Calculated properties

HfZr2NbN4 (space group I-4m2); DFT-PBE; density of electronic states g(E) within roughly 0.2 eV on either side of the Fermi level: 0.385 states/eV per atom
BaAlSiH (space group P3m1, no. 156), -2.4% uniaxial strain along [0001], other dimensions held; PBE0@PBE; computed E<sub>gap</sub>: 1.67 eV
TaRuGe (space group P4/nmm, no. 129); PET-MAD-S 1.6 (machine-learned potential); ΔE<sub>f</sub>: -0.34 eV per atom
SiGe (space group P-6m2, no. 187), -3.6% biaxial strain in the (10-10) plane, other dimensions held; DFT-HSE06; computed minimum direct band gap: 0.909 eV
KYS<sub>2</sub> (space group R-3m, no. 166), +1.5% biaxial strain in the (0001) plane, other dimensions held; DFT-PBEsol; computed E<sub>gap</sub>: 2.27 eV [experiment: KYS2 (R-3m): band gap 4.01 eV (doped, band edge in photoluminescence excitation)]
shandite-type Ni<sub>3</sub>Sn<sub>2</sub>S<sub>2</sub> (space group R-3m, no. 166), +2.4% uniaxial strain along [0001]; MACE-MPA-0 (machine-learned potential); V/N: 16.6 A^3/atom [experiment: unstrained Ni3Sn2S2 (R-3m): volume 16.19 Å³/atom (diffraction)]
chalcopyrite magnesium germanium diphosphide; PET-OMAD-S+D3(BJ) (machine-learned potential); ΔE<sub>f</sub>: -0.26 eV per atom
layered lithium cobalt dioxide, at 15 GPa; DFT-PBEsol; V/N: 7.3 A^3/atom [experiment: LiCoO2 (R-3m) at ambient pressure: volume 8.04 Å³/atom (298 K, diffraction)]
scheelite-type NaO<sub>4</sub>Re; PET-OMAD-S (machine-learned potential) (remark: without LO-TO splitting); ω<sub>max</sub>(Γ): 961 cm⁻¹
3C-carborundum (space group F-43m, no. 216), at 10 GPa; AM05 (remark: without LO-TO splitting); ω<sub>max</sub>(Γ): 827 cm⁻¹ [experiment: SiC (3C (zinc blende), F-43m) at ambient pressure: highest zone-centre phonon 797.5 cm⁻¹ (292 K, FTIR reflectance)]
CdZnSe2 (space group P-4m2), at 2 GPa; PBEsol+D3; V/N: 23.6 A^3/atom
MgBe2N2 (space group P-3m1), at 4.5 GPa; DFT-PBEsol; volumetric change: -2.218 %
NbTa<sub>3</sub> (space group P4/mmm, no. 123), on the lattice of NbMo3; DFT-r2SCAN; density of electronic states g(E) within roughly 0.2 eV on either side of the Fermi level: 1.206 states/eV per atom; mean Fermi speed: 5.906 10⁵ m/s; direction-averaged ω<sub>p</sub>: 9.605 eV; intraband plasma frequency ω<sub>p</sub> (E ∥ ab): 9.547 eV; Drude plasma frequency for light polarized along c: 9.718 eV; direction-averaged ρλ: 3.990 10⁻¹⁶ Ω m²
RhCu (space group P3m1, no. 156); DFT-PBEsol; resistivity–mean free path product in the basal plane: 6.623 10⁻¹⁶ Ω m²; out-of-plane (c-axis) ρλ product: 8.542 10⁻¹⁶ Ω m²
aluminium antimonide, at 1 GPa; WC; computed E<sub>gap</sub>: 1.10 eV [experiment: AlSb (zincblende, F-43m) at ambient pressure: band gap 1.63 eV]
magnesium monoxide, +0.8% uniaxial strain along [001]; DFT-PBEsol; mass per unit volume: 3.573 g/cm3; mean nearest-neighbour (NN) spacing: 2.101 Å; distance from oxygen to the closest atom in its first coordination shell: 2.101 Å; largest O–ligand distance in the first coordination shell: 2.122 Å; average lateral strain: -0.184 % [experiment: unstrained MgO (Fm-3m): density 3.58 g/cm³ (Irtran 5)]